Computed values

| formula | space group | system | method | result | experimental value |
|---|---|---|---|---|---|
| WMo3Se8 | #25 | under biaxial strain of +1.5% in the (010) plane | optB88-vdW | volume 21.9 Å³ per atom | - |
| Nb6PtPd | P4/mmm | +0.5% biaxial strain in the (110) plane | PET-OMAD-S (machine-learned potential) | volume 16.9 Å³ per atom | - |
| LiNiO2 (lithium nickel dioxide) | #166 | at p = 10 GPa | PBEsol | density 5.239 g/cm³; mean distance to the nearest neighbour 1.952 Å; mean distance from the Ni site to its 4 nearest neighbours 1.925 Å | LiNiO2 (layered, R-3m) at ambient pressure: density 4.7 g/cm³ |
| GeO2 | Pa-3 | at 3 GPa | CHGNet 0.3.0+D3(BJ) (machine-learned potential) | lowest optical phonon at the zone centre (negative if imaginary) 161.1 cm⁻¹ | - |
| TiTa8AlC6 | #187 | - | r²SCAN | magnetic moment 0.08 μB per atom | - |
| MoSiC2 | #156 | - | r²SCAN | density 5.347 g/cm³; mean distance to the nearest neighbour 1.919 Å; lattice constant a 3.108 Å; lattice constant c 10.99 Å; mean distance from the Mo site to its 4 nearest neighbours 2.037 Å | - |
| HfGeSi2O8 | #6 | under biaxial strain of +3% in the (010) plane | GW (G0W0 from PBE) | theoretical band gap 3.73 eV | - |
| SnGe4Si | C2 | - | PBEsol | formation energy 0.13 eV per atom | - |
| Sn5C3 | #215 | - | PET-MAD-S 1.6 (machine-learned potential) | bulk modulus 89 GPa | - |
| BiCl3 (bismuth(III) chloride) | - | ultrathin sheet | HSE06@PBE | ionization energy 8.32 eV | - |
| SbVN2Cl2 | - | sheet | PBEsol | lattice constant a 3.483 Å; mean distance to the nearest neighbour 2.234 Å; height between the outermost atoms 6.195 Å; shortest distance from Cl to its first shell of neighbours 2.593 Å; longest distance from Cl to its first shell of neighbours 2.840 Å | - |
| CsGa7 | #166 | - | PBEsol | volume 22.6 Å³ per atom | volume 22.97 Å³/atom (diffraction) |